Co2AsO6 [P-31m, no. 162] by HSE → calculated electronic band gap 0.00 eV
BaFBr [P4/nmm], on the lattice of BaFCl by PBE0 → calculated electronic band gap 6.58 eV; vs experiment: unstrained BaFBr (P4/nmm): band gap = 8.3 eV (excitation spectrum threshold)
anticotunnite Li2O, (100) plane strained biaxially by +1.5% by HSE → calculated electronic band gap 7.20 eV; vs experiment: unstrained Li2O (Fm-3m): optical gap = 6.6 eV (optical absorption)
U3ReO12 [Im-3m], +0.75% biaxial strain in the (110) plane by GGA-PBEsol (remark: doubtful) → calculated electronic band gap 0.00 eV
ZrTaPt8 [Cmmm, no. 65], in the unit cell of ZrTaAu8 by r2SCAN-L → calculated electronic band gap 0.00 eV
RuCu3Al6 [P3m1, no. 156] by LAK (remark: doubtful: the cell isn't fully relaxed) → calculated electronic band gap 0.00 eV
Hf2Zr6ON [Fm-3m, no. 225], +0.5% axial strain in the [110] direction by AM05 → calculated electronic band gap 0.00 eV
NaCrTe2 [P-3m1, no. 164] by PBEsol+DMFT → calculated electronic band gap 0.47 eV